Computed values

Crystal & System & Functional & Calculated minimum direct band gap [eV] & expt. \\
\hline
hexagonal BN & +1% uniaxial strain along [1-100] & HSE06 & 4.775 & BN (hexagonal layered, P63/mmc): smallest direct gap 6.36 eV (film, 300 K, photocurrent excitation spectroscopy) \\